Simulation summary

| formula | space group | system | functional | result | experimental value |
|---|---|---|---|---|---|
| Y3InGa3AlN8 | Pm | - | PBE | hole mass (harmonic mean over directions) 2.185 m_e; energy of mixing from In4Ga3AlN8 and Y4Ga3AlN8 in the Pm structure 2.441 meV/atom | - |
| gamma-brass Co2Zn11 | - | - | PBEsol | lattice constant a 8.764 Å | a = 8.965 Å (296 K, diffraction) |
| ordered Ga0.5Al0.5As0.5Sb0.5 | R3m | (11-20) surface, slab thickness = 10.6 Å | LDA | electron affinity 4.54 eV | - |
| ordered PtSi0.5Ge0.5 | Pmc2_1 | - | PBE | lattice constant a 3.690 Å; lattice constant b 6.102 Å; lattice constant c 5.741 Å; density 12.61 g/cm³; mean distance to the nearest neighbour 2.449 Å; shortest distance between two atoms 2.404 Å | - |